- V₄CrMn (#123), +1.2% isotropic strain within the (100) plane: PET-OMat-S (machine-learned potential) volume per atom 12.7 Å^3/atom
- WSSe (P-6m2), P-6m2 order with 0% unlike pairs: rVV10 (remark: doubtful: it includes the strain energy of another functional's geometry) total-energy difference E − E(ordered P3m1) 2.219 meV per atom
- TaW₃Se₈ (#44), uniaxially strained by +1.5% along [100]: rev-vdW-DF2 volume per atom 21.1 Å^3/atom
- monoclinic CaGe₂O₅: HSE06 volume per atom 11.4 Å^3/atom [experimental value: CaGe2O5 (P1): volume = 11.28 Å³/atom (diffraction)]
- BaSrZr₂O₆ (#25): SevenNet-l3i5+D3(BJ) (machine-learned potential) ΔHf -3.30 eV atom⁻¹
- Cd₃Zn₂Se₄Te (#160): PET-OMAD-S+D3(BJ) (machine-learned potential) lowest q = 0 optical phonon frequency ν_opt (minus sign if imaginary) 22.53 cm⁻¹
- Pd₄In₃Sn₂Sb (#156): revTPSS (remark: doubtful: it includes the strain energy of another functional's geometry) ΔHf -0.41 eV atom⁻¹
- AgCuZn₄ (#12), -4.5% isotropic strain within the (100) plane: PBEsol volume per atom 13.5 Å^3/atom
- H5AsCl2 (Imm2): HSE06+D3(BJ) lowest q = 0 optical phonon frequency ν_opt (minus sign if imaginary) 33.27 cm⁻¹
- FeCoNi₆ (#123): LDA net magnetization 0.99 μ_B/atom
- LiSbS₂ (#62): GW (G₀W₀@PBE) computed Eg 2.51 eV
- NaLiCuF₆ (#149): WC net magnetization 0.11 μ_B/atom
- IrPtNi2Al4 (I4mm), -1.5% uniaxial strain along [110]: MACE-MPA-0 (machine-learned potential) strain energy Es 0.788 meV per atom, applied uniaxial stress (σ > 0 for tension) -1.371 GPa
- HfTe (#187): HISS DOS near EF (about ±0.2 eV) 0.072 states/eV per atom
- Hf4Ru5In (P4/mmm): r2SCAN+SOC volume per atom 16.8 Å^3/atom
- CdMnSe₂ (#8), +0.8% isotropic strain within the (001) plane: r²SCAN distance from Mn to its farthest first-shell neighbor 2.581 angstrom, relative change in the (001) interplanar spacing -0.630 %
- Mo₄IrRhCo₂ (#123): HSE06 ΔHf 0.09 eV atom⁻¹
- Gd2C (R-3m): PBEsol+SOC DOS near EF (about ±0.2 eV) 0.704 states/eV per atom, maximum spin magnetic moment on a single atom 6.936 μ_B, largest magnitude of the atomic orbital moment μL 0.007 μ_B
- LiLu₂FeO₆ (#148), parallel spin alignment: PBEsol maximum spin magnetic moment on a single atom 2.300 μ_B
- MgZn₇S₈ (#121): PET-OMat-S+D3(BJ) (machine-learned potential) K0 74 GPa
- MnPtCoAl (#216): PBEsol K0 204 GPa
- AuCu₃Sn₄ (#164), uniaxially strained by -0.5% along [112̄0]: PBEsol DOS near EF (about ±0.2 eV) 0.324 states/eV per atom, strain energy Es 0.078 meV per atom, applied uniaxial stress (σ > 0 for tension) -0.291 GPa
- HfPd₂CoSi₄ (#6): PET-OMat-S (machine-learned potential) (remark: doubtful: it relaxed to a cell whose proportions differ from the given one's by over 8%; without LO-TO splitting) maximum zone-center phonon frequency (no LO-TO splitting) 412 cm⁻¹
- Ba₂TbSbO₆ (#225): PBEsol volume per atom 15.0 Å^3/atom [experimental value: volume = 15.09 Å³/atom (diffraction)]
- FeCo₁₀Ni (#25), at 20 GPa: LDA DOS near EF (about ±0.4 eV) 1.438 states/eV per atom, spin polarization near EF 5.78 %, maximum spin magnetic moment on a single atom 1.488 μ_B
- HfGaB₄ (#71): MACE-MPA-0 (machine-learned potential) (remark: without LO-TO splitting) maximum zone-center phonon frequency (no LO-TO splitting) 806 cm⁻¹
- baddeleyite-type TaNO: r2SCAN+SOC hole conductivity effective mass (directional harmonic mean) 1.260 m0
- LuCuNiGe2 (I-4m2): HSE06 computed Eg 0.00 eV
- FeZn₂Al₆ (#189), +1% isotropic strain within the (0001) plane: r²SCAN unit-cell edge length a 7.161 angstrom, unit-cell parameter c 2.987 angstrom, density ρ 4.363 g/cm3, mean NN distance 2.537 angstrom, shortest center-to-vertex distance in the Fe coordination polyhedron 2.431 angstrom, distance from Fe to its farthest first-shell neighbor 2.600 angstrom
- β-PbO₂ (#136), under biaxial strain of +3% in the (001) plane, other dimensions fixed: r²SCAN strain energy Es 18.04 meV per atom, average in-plane normal stress (+ tensile, − compressive) 6.579 GPa
- GdRuGe2 (P21/m): MACE-MPA-0 (machine-learned potential) K0 106 GPa
- FeRu5Si4 (P4/mmm): r²SCAN (remark: not the ground state) spin polarization near EF -5.90 %, Voigt–Reuss–Hill shear modulus 105.5 GPa, Hill-averaged Young's modulus 279.9 GPa, stiffness matrix element C11 494.4 GPa, stiffness matrix element C12 153.4 GPa, stiffness matrix element C13 163.7 GPa